DFT results

With PET-OMat-S (machine-learned potential), we obtain for Ru₃CoNb₂Ti₂ (No. 69) ((100) in-plane biaxial strain of -2.25%) a volume of 14.9 Å³/atom. Calculations on zinc blende SiC with PET-OMat-S (machine-learned potential) yield a volume of 10.5 Å³/atom. As measured, it has a volume of 10.35 Å³/atom (diffraction).